Computed values

Within DFT (LDA), orthorhombic GaB5N3P3 in Amm2 (remark: doubtful: it includes the strain energy of another functional's geometry) is found to have an energy of formation of -0.1 eV/atom. Within DFT (PBEsol), trigonal CoAg in P3m1 (-1.5% biaxial strain in the (0001) plane) is found to have a calculated band gap of 0.0 eV. orthorhombic Ga3PAs2 in Pmm2 was studied in hybrid DFT (HSE06) (remark: doubtful: it includes the strain energy of another functional's geometry), where its energy relative to the Pmn21 order equals 0.632 meV/atom. Within SevenNet-l3i5 (machine-learned potential), rhombohedral LuSeF in R-3m is found to have a volume of 20 Å³/atom. Within DFT (PBEsol), hexagonal diamond Sn in P63/mmc (started as P63/mmc) is found to have a density of states within about 0.2 eV of the Fermi level of 0.052 states/eV per atom. trigonal ordered HgS0.5Te0.5 in P3m1 was studied in HSE06+D3(BJ), where its calculated band gap equals 0.0 eV. Within MEAM (force field), 2H-SiC (+1% biaxial strain in the (11-20) plane) is found to have a lowest optical phonon at the zone centre (negative if imaginary) of 265.8 cm⁻¹. Bi2Pd in I4/mmm (-3.6% uniaxial strain along [110]) was studied in DFT (LDA), where its density of states within about 0.2 eV of the Fermi level equals 0.398 states/eV per atom, its mean Fermi velocity equals 9.128 10⁵ m/s and its uniaxial stress, positive in tension equals -2.083 GPa. Within DFT (LDA), monoclinic HfO2 in P2_1/c (+5.4% shear strain between [100] and [010]) is found to have a calculated band gap of 3.8 eV. Experiment gives unstrained HfO2 (monoclinic, P21/c) a band gap of 5.7 eV. Within DFT (PBEsol), hexagonal ordered ScGa0.5Al0.5O3 in P-6m2 (-3.6% biaxial strain in the (11-20) plane) is found to have a mean in-plane stress, positive in tension of -10.69 GPa. rhombohedral ordered LiTa0.5Nb0.5S3 in R3 was studied in DFT (PBE), where its mean electron mass equals 1.22 m_e. orthorhombic Ta2CuAl in Pmmm was studied in DFT (PBE), where its lowest optical phonon at the zone centre (negative if imaginary) equals 73.68 cm⁻¹. Within DFT (r2SCAN), cubic ordered Sn0.125Si0.875 in P-43m (+1% biaxial strain in the (001) plane) (remark: without LO-TO splitting) is found to have a top optical phonon of 480 cm-1. hexagonal TiSTe in P6_3mc was studied in PBE+D3(BJ), where its density equals 5.146 g/cm³, its mean distance to the nearest neighbour equals 2.536 Å, its lattice constant a equals 3.488 Å, its lattice constant c equals 12.71 Å and its mean distance from the Ti site to its 6 nearest neighbours equals 2.604 Å. trigonal ordered Sn0.25Si0.25Ge0.5 in P3m1 (+3% biaxial strain in the (0001) plane) was studied in DFT (r2SCAN), where its volume equals 26 Å³/atom. Within PET-MAD-S 1.6 (machine-learned potential), NbSi2C3 in P3m1 is found to have a lowest optical phonon at the zone centre (negative if imaginary) of 77.76 cm⁻¹. Within PET-MAD-S 1.6 (machine-learned potential), monoclinic ordered Sn0.5GeSi1.5N4 in Pm is found to have an elastic Debye temperature of 631.8 K. orthorhombic ordered Zr0.5Ti0.5Si in Pmn2_1 was studied in PET-OMAD-S (machine-learned potential), where its lowest optical phonon at the zone centre (negative if imaginary) equals 154.3 cm⁻¹. Within GW (G0W0 from PBE), monoclinic ordered Sn0.5Ge0.25Si0.25O2 in C2/m is found to have a calculated band gap of 3.6 eV. Sc2O3 in R-3c (on the lattice of In2O3) was studied in DFT (PBEsol) (remark: without LO-TO splitting), where its top optical phonon equals 554 cm-1. Experimentally, unstrained Sc2O3 (Ia-3) has a highest zone-centre phonon of 669 cm⁻¹ (powder, Raman). monoclinic ordered NaSbTe0.5Se1.5 in Pm (-3% biaxial strain in the (001) plane) was studied in DFT (PBEsol) (remark: doubtful), where its mean electronic relative permittivity equals 13.51 and its long-wavelength refractive index (mean over directions) equals 3.675. cassiterite (SnO2) was studied in DFT (PBE), where its volume equals 13 Å³/atom. In the lab, SnO2 (P42/mnm) shows a volume of 11.92 Å³/atom (diffraction). Within PET-OMat-S (machine-learned potential), orthorhombic MoSnS4 in Cmmm is found to have an energy of formation of -0.3 eV/atom. Within DFT (PBEsol), monoclinic LaP5 in P2_1/m (-0.75% biaxial strain in the (001) plane) (remark: doubtful: this method may have relaxed the cell to another structure than the given one) is found to have a calculated band gap of 0.0 eV. rhombohedral Ba3LuV4O12 in R-3m was studied in DFT (r2SCAN), where its net moment equals 0.1 μB/atom. Pt was studied in DFT (PBE), where its volume equals 16 Å³/atom. In experiments on Pt (Fm-3m), the volume is 15.09 Å³/atom (diffraction). A sheet of MoTe2 was studied in DFT (PBE), where its hole mass (harmonic mean over directions) equals 0.682 m_e and its mean in-plane Young's modulus of the sheet equals 78.80 N/m. Within r2SCAN+D3(BJ), SbGaPAs in R3m (remark: doubtful: it includes the strain energy of another functional's geometry) is found to have an energy of formation of 0.0 eV/atom. Within EAM (force field), tetragonal CuCoNi in I4mm is found to have a shear modulus (Hill average) of 70.77 GPa, a Young's modulus (Hill average) of 184.6 GPa, an elastic constant C11 of 278.7 GPa, an elastic constant C12 of 64.72 GPa, an elastic constant C13 of 129.8 GPa and an elastic constant C33 of 207.5 GPa. Within CHGNet 0.3.0 (machine-learned potential), Zn3Au3Si2 in Pmmm (at 8 GPa) (remark: doubtful: it relaxed to a cell whose proportions differ from the given one's by over 8%) is found to have a volume of 16 Å³/atom. tetragonal PbCuO2 in P4/nmm was studied in rev-vdW-DF2, where its density of states within about 0.2 eV of the Fermi level equals 0.258 states/eV per atom. Within DFT (PBEsol), tetragonal Ca2BiNbO6 in I4/m is found to have a volume of 14 Å³/atom.